DFT results

formula & space group & theory & remark & result & measured \\
\hline
VPt$_{2}$Al & Fm$\bar{3}$m, No. 225 & BLYP & - & density of electronic states g(E) within roughly 0.2 eV on either side of the Fermi level 1.104 states/eV per atom; mean magnitude of the group velocity on the Fermi surface 2.725 10⁵ m/s; spin polarisation near the Fermi level 50.23 %; max. atomic spin moment m$_{s}$ 1.758 μ_B & - \\
ordered ZnSe$_{0.75}$Te$_{0.25}$ & Cm, No. 8 & rev-vdW-DF2 & - & average volume per atom 24.9 Å^3/atom & - \\
Ga$_{5}$C$_{3}$N & P6$_{3}$mc, No. 186 & GW (G0W0@HSE06) & - & theoretical lowest direct band-gap energy E$_{dir}$ 1.494 eV & - \\
ScMgAl & Imma, No. 74 & SevenNet-0 (machine-learned potential) & without LO-TO splitting & maximum zone-center phonon frequency (no LO-TO splitting) 346 1/cm & - \\
α-alane (AlH$_{3}$) & - & GW (G0W0@PBEsol) & - & theoretical energy band gap 4.36 eV & optical gap = 3.72 eV (powder, UV-vis diffuse reflectance absorption edge) \\
NiAs-type BaO & P6$_{3}$/mmc, No. 194 & DD-r2SCANH & - & theoretical energy band gap 4.73 eV & BaO (phase not stated): band gap = 3.8 eV (123 to 303 K) \\
Ta2Ag & I4/mmm & DFT-PBEsol & without LO-TO splitting & maximum zone-center phonon frequency (no LO-TO splitting) 177 1/cm & - \\
ordered CaS$_{0.8}$Se$_{0.2}$ & I4/mmm, No. 139 & DFT (LDA) & doubtful & CBM effective mass 0.37 mₑ & - \\